DFT-PBEsol run on TaNbSi3As (Cm, no. 8), on the lattice of TaNbAsP3 finished: density of states within about 0.2 eV of the Fermi level = 0.736 states/eV per atom
DFT-PBEsol run on LaPd2Ag3 (P6/mmm) finished: elastic constant C33 = 201.7 GPa, elastic constant C44 = 41.33 GPa, Drude plasma energy (mean over directions) = 3.623 eV, Drude plasma energy (in the basal plane) = 3.173 eV, Drude plasma energy (along c) = 4.386 eV, resistivity times mean free path, ρλ (mean over directions) = 24.96 10⁻¹⁶ Ω m²
PET-OMAD-S (machine-learned potential) run on Pt4AsP6N (P1, no. 1) finished: shear modulus (Hill average) = 93.07 GPa, Young's modulus (Hill average) = 236.6 GPa, highest zone-centre vibration of the computed cell = 640.4 cm⁻¹, energy of mixing from Pt2P3N and Pt2AsP3 in the P21 structure = 35.88 meV/atom, Poisson's ratio (Hill average) = 0.271, longitudinal speed of sound in a polycrystal = 5.529 km/s
DFT (r2SCAN) run on W4Si7Ge (Imm2, no. 44) finished: mean distance from Ge to its 10 nearest neighbours = 2.647 Å
rSCAN run on Al2Se2Te (I41md, no. 109), -3% uniaxial strain along [100] finished: volume = 28 Å³ per atom
DFT (LDA) run on TaAuCuZn (F-43m), on the lattice of HfAuCuZn finished: density of states within about 0.2 eV of the Fermi level = 0.453 states/eV per atom, mean Fermi velocity = 4.614 10⁵ m/s
rev-vdW-DF2 run on TaWMo4 intermetallic (Cmmm, no. 65), -3% biaxial strain in the (010) plane finished: computed band gap = 0.0 eV
PET-OMAD-S (machine-learned potential) run on CuSb2 (Pnnm) finished: volume = 22 Å³ per atom
DFT-PBEsol run on MgPb3S3Se (R3m, no. 160) finished: hole mass (harmonic mean over directions) = 0.180 m_e
DFT (r2SCAN) run on NbRhAu intermetallic (I4mm, no. 107) finished: volume = 16 Å³ per atom
DFT (r2SCAN) run on ScMnAsO (P4/nmm, no. 129), -0.5% biaxial strain in the (001) plane finished: net moment = 0.9 μB per atom
HSE06+D3(BJ) run on TiZr2S3Se3 (P3m1) (remark: doubtful: it includes the strain energy of another functional's geometry) finished: energy of formation = -1.6 eV per atom
DFT (r2SCAN) run on calcium ruthenium cadmium hydride CaRuCdH6 (Cm, no. 8) finished: density = 5.048 g/cm³, mean distance to the nearest neighbour = 1.862 Å, lattice constant a = 8.560 Å, lattice constant b = 4.943 Å, lattice constant c = 4.943 Å, β of the conventional cell = 125.3 °
DFT-PBEsol run on BaPt3Ni2 (P6/mmm) finished: density of states within about 0.2 eV of the Fermi level = 0.854 states/eV per atom, shear modulus (Hill average) = 74.61 GPa, Young's modulus (Hill average) = 194.1 GPa, elastic constant C11 = 250.8 GPa, elastic constant C12 = 107.2 GPa, elastic constant C13 = 117.6 GPa
hybrid DFT (HSE06) run on rubidium lithium fluoride RbLiF2 (Cmcm, no. 63) finished: volume = 16 Å³ per atom [experiment: RbLiF2 (C2/c): volume 15.92 Å³/atom (diffraction)]
DFT (r2SCAN) run on PtCuAsS2 (Cmc21) finished: energy of formation = -0.5 eV per atom
DFT-PBEsol run on Fe3PtMn2 (Cmmm) (remark: doubtful) finished: density = 11.44 g/cm³, mean distance to the nearest neighbour = 2.466 Å, lattice constant a = 3.556 Å, lattice constant b = 10.64 Å, lattice constant c = 3.624 Å, mean distance from the Mn site to its 12 nearest neighbours = 2.515 Å
EAM (force field) run on gamma-TiAl (P4/mmm), -3% uniaxial strain along [001] finished: lowest optical phonon at the zone centre (negative if imaginary) = 293.7 cm⁻¹
PET-MAD-S 1.6 (machine-learned potential) run on barium yttrium copper selenide BaYCuSe3 (Cmcm, no. 63), -3% biaxial strain in the (001) plane finished: volume = 25 Å³ per atom
DFT (r2SCAN) run on NbTaRu4 (Amm2) finished: volume = 15 Å³ per atom
DFT (r2SCAN) run on molybdenum boride Mo2B3 (Imm2, no. 44) finished: energy of formation = -0.4 eV per atom
DFT (r2SCAN) run on NiCuZnAl intermetallic (F-43m, no. 216) finished: density of states within about 0.2 eV of the Fermi level = 0.318 states/eV per atom, mean Fermi velocity = 9.561 10⁵ m/s
hybrid DFT (HSE06) run on manganese gold sulfide MnAu3S4 (I-42m, no. 121) finished: density of states within about 0.4 eV of the Fermi level = 0.548 states/eV per atom, spin polarisation near the Fermi level = 13.42 %, largest spin moment on one atom = 4.254 μB
DFT (r2SCAN) run on L12 PtPd3 (Pm-3m) finished: resistivity at 300 K = 11 μΩ cm
optPBE-vdW run on barium platinum copper germanide BaPtCuGe2 (I-4m2, no. 119) finished: energy of formation = -0.5 eV per atom
PET-MAD-S 1.6 (machine-learned potential) run on CdCN2 (R-3m, no. 166), +0.5% biaxial strain in the (0001) plane finished: volume = 13 Å³ per atom [experiment: unstrained CdCN2 (R-3m): volume 13.10 Å³/atom (diffraction)]
hybrid DFT (HSE06) run on ErOF (P4/nmm, no. 129) finished: computed band gap = 4.3 eV
WC run on Ti5Pt3 intermetallic (Cmmm, no. 65) finished: density of states within about 0.2 eV of the Fermi level = 1.315 states/eV per atom
r2SCAN+SOC run on Zn4OTe3 (P-43m, no. 215), +1.5% biaxial strain in the (001) plane finished: volume = 24 Å³ per atom
hybrid DFT (HSE06) run on barium nickel arsenide BaNi2As2 (I4/mmm, no. 139), on the lattice of BaRu2As2 finished: density of states within about 0.2 eV of the Fermi level = 0.565 states/eV per atom
rigid-ion Morse (force field) run on magnesium zinc oxide MgZnO2 (P4/mmm, no. 123), -0.5% uniaxial strain along [110] finished: volume = 9 Å³ per atom
HSEsol run on LiCuGa2Se2S2 (C2, no. 5) finished: bulk modulus = 62 GPa